Computed values

compound  symmetry  case  theory  remark  net magnetization [Bohr magnetons per atom]  experiment
CoGe  R-3m  +1% biaxial strain in the (11-20) plane  LDA (VWN)  -  0.00  -
Fe6CoPt  P4/mmm  +0.5% biaxial strain in the (001) plane  DFT-PBE  -  2.27  -
double perovskite Ba₂CoMoO₆  -  (001) biaxial strain, ε = +1%  DFT-r2SCAN  -  0.30  -
Co₂NiAgAl₄  #47  ε_[100] = -1%, uniaxial  DFT-PBE  -  0.13  -
L10 NiFe  P4/mmm  -  TPSS  -  1.60  Fe0.5Ni0.5 (alloy, Fm-3m): saturation moment per atom 1.69 μB (experimental value quoted from Swartzendruber et al.)
FeCo₂Pt  #25  ε_[010] = +2.4%, uniaxial  DFT-r2SCAN  -  1.72  -
MnP-type iron arsenide  -  -  SCAN  -  0.00  -
Fe6GaIn  P4/mmm  at 10 GPa  DFT-PBE  -  1.71  -
Heusler Cu₂CoSn  -  -  AM05  not the ground state  0.24  -
Nb₂TiVS₈  #8  -  DFT (LDA)  -  0.00  -
VCuBr₂F  #10  pressurized to 2.5 GPa  DFT (LDA)  -  0.60  -
TiV₂NbO₈  #12  -  DFT-PBEsol  -  0.25  -
Fe3Pd4Ni2Si3  P-3m1  on the lattice of Fe3Co4Ni2Si3  DFT-PBE  -  0.59  -
Sr2MnS4  I4/mmm  +3.6% biaxial strain in the (001) plane, other dimensions held  WC  -  0.48  -
KFeHf₂O₆  #38  -  LAK  not the ground state  0.50  -
Cu₂CdSnO₄  #164  -  HSEsol  -  0.07  -